Simulation summary

Compound  Space group  System  observed  Theory  Remark  Result
Zr2CO  R-3m  -  -  DFT (LDA)  -  calculated band gap 0.00 eV
NaLi2F3  I4/mmm  -1% uniaxial strain along [001]  -  SevenNet-l3i5 (machine-learned potential)  -  volume 10.2 Å³ per atom
lutetium nickel borocarbide  I4/mmm  -  -  DFT-PBEsol  -  formation energy -0.54 eV per atom
MnAg3  Pmm2  -  -  DFT-PBEsol  -  net magnetic moment 1.00 μB per atom
magnesium chromite  Cmc21  +1% uniaxial strain along [001]  MgCr2O4 (Fd-3m): band gap 2.98 eV (nanostructure)  DFT-PBE  -  calculated band gap 1.52 eV
PbRuO3  Pm-3m  -  -  DFT-r2SCAN  doubtful  net magnetic moment 0.44 μB per atom
ScTaC2  R-3m  -  -  SevenNet-0 (machine-learned potential)  -  volume 12.1 Å³ per atom
Sr2VNbO6  P4/mmm  -  -  PET-OMat-S (machine-learned potential)  -  bulk modulus 151 GPa
CaYb  Pmmn  -  -  DFT-PBEsol  -  volume 38.9 Å³ per atom
B4SbAs3  P-43m  -  -  PW91  -  calculated band gap 1.05 eV
ordered Mg0.5Zn0.5O  I41/amd  -  -  rigid-ion Morse (force field)  -  volume 9.3 Å³ per atom
Al5GaWO12  P1  -  -  SevenNet-l3i5 (machine-learned potential)  -  lowest optical phonon at the zone centre (negative if imaginary) 153.8 cm⁻¹
Ir2Pd  I4/mmm  -0.8% biaxial strain in the (001) plane  -  PBE+SOC  -  density of states within about 0.2 eV of the Fermi level 1.216 states/eV per atom; mean Fermi velocity 3.814 10⁵ m/s
orthorhombic LaBCO  -  -1.6% biaxial strain in the (001) plane  Ba2LaCu3O7 (Pmmm): a = 3.897, b = 3.934, c = 11.791 Å (X-ray powder diffraction, on the paper's own axes)  DFT-PBEsol  -  lattice constant a 3.795 Å; lattice constant b 3.845 Å; lattice constant c 11.79 Å; density 6.915 g/cm³; mean distance to the nearest neighbour 2.074 Å; shortest distance from O to its first shell of neighbours 1.859 Å
monoclinic lutetium sesquioxide  C2/m  -  Lu2O3 (Ia-3): band gap 5.5 eV  DFT-PBE  -  calculated band gap 3.87 eV
ordered W0.5Mo0.5S2  P-6m2  +1% biaxial strain in the (0001) plane  -  PBE+D3(BJ)  -  lattice constant a 3.182 Å; lattice constant c 12.06 Å; density 6.409 g/cm³; mean distance to the nearest neighbour 2.410 Å; shortest distance from W to its first shell of neighbours 2.414 Å; longest distance from W to its first shell of neighbours 2.414 Å
Al3PAs2  I-4m2  -  -  DFT (LDA)  -  transverse speed of sound in a polycrystal 3.580 km/s; elastic Debye temperature 425.5 K
Cs2PbSnI6  P4/m  -  -  DFT (LDA)  -  hole mass (harmonic mean over directions) 0.098 m_e; shear modulus (Hill average) 7.05 GPa; Young's modulus (Hill average) 19.02 GPa; elastic constant C11 26.15 GPa; elastic constant C12 19.83 GPa
LaIn3  Pm-3m  -  -  PW91  -  bulk modulus 50 GPa
2H-CuGaO2  P63/mmc  -0.5% biaxial strain in the (0001) plane  unstrained CuGaO2 (rhombohedral delafossite, R-3m): highest zone-centre phonon 729 cm⁻¹ (Raman spectroscopy)  DFT-PBE  without LO-TO splitting  highest zone-center phonon frequency 719 cm⁻¹
InGaO3  R32  +2% biaxial strain in the (0001) plane, other dimensions held  -  DFT-PBEsol  -  mean electron effective mass 0.16 electron masses
wurtzite SnC  P63mc  started as wurtzite  -  MACE-MPA-0 (machine-learned potential)  -  formation energy 0.74 eV per atom
Mo4S3Se3Te2  Pm  -3% biaxial strain in the (001) plane  -  PBE+D3(BJ)  -  longest distance from Te to its first shell of neighbours 2.703 Å; strain normal to the (001) plane 1.320 %
wurtzite indium mononitride  P63mc  +1.5% biaxial strain in the (10-10) plane  -  DFT-PBEsol  -  lowest optical phonon at the zone centre (negative if imaginary) 82.16 cm⁻¹
Fe2NiB3  Cmcm  -4.5% biaxial strain in the (001) plane  -  DFT-PBEsol  -  net magnetic moment 0.04 μB per atom
HfVO4  I-4m2  -  -  DFT-PBEsol  -  volume 12.2 Å³ per atom
ilmenite-type magnesium metagermanate  R-3  -  highest zone-centre phonon 722 cm⁻¹ (powder, Raman and infrared spectroscopy)  MACE-MPA-0 (machine-learned potential)  without LO-TO splitting  highest zone-center phonon frequency 662 cm⁻¹
AsSb3  Cm  -1% biaxial strain in the (100) plane  -  rVV10  -  volume 30.7 Å³ per atom
ReFeAs  P-62m  -  -  DFT-PBE  -  lattice constant a 5.914 Å; lattice constant c 3.919 Å; density 13.30 g/cm³; mean distance to the nearest neighbour 2.335 Å; shortest distance from Fe to its first shell of neighbours 2.247 Å; longest distance from Fe to its first shell of neighbours 2.898 Å
SnGeSeTe  R3m  +3% uniaxial strain along [0001]  -  vdW-DF-cx  -  volume 27.2 Å³ per atom
ScYAl2O6  P4/mmm  at 20 GPa  -  DFT-PBEsol  -  lattice constant a 3.555 Å; lattice constant c 7.105 Å; density 5.250 g/cm³; mean distance to the nearest neighbour 1.918 Å; mean distance from the Sc site to its 12 nearest neighbours 2.498 Å
BaTeSe  Fmmm  +1% biaxial strain in the (010) plane  -  vdW-DF  -  energy relative to the unstrained cell 1.855 meV/atom; mean in-plane stress, positive in tension 0.761 GPa